Calculated properties

formula  symmetry  method  result  experiment
RaSr2TeO6  R3m  r²SCAN  theoretical least direct gap 3.96 eV  -
NaCrF3 perovskite  P-1, triclinic  r2SCAN+U  theoretical least direct gap 1.84 eV  -
Ba2LaBiO6  R-3  r2SCANh  theoretical least direct gap 3.77 eV; density 7.05 g/cm³; energy above competing phases -65 meV/atom  Ba2LaBiO6 (C2/m): band gap 1.6 eV (optical absorption)
MgMn2Sb2  P-3m1  HSE  theoretical least direct gap 1.20 eV  -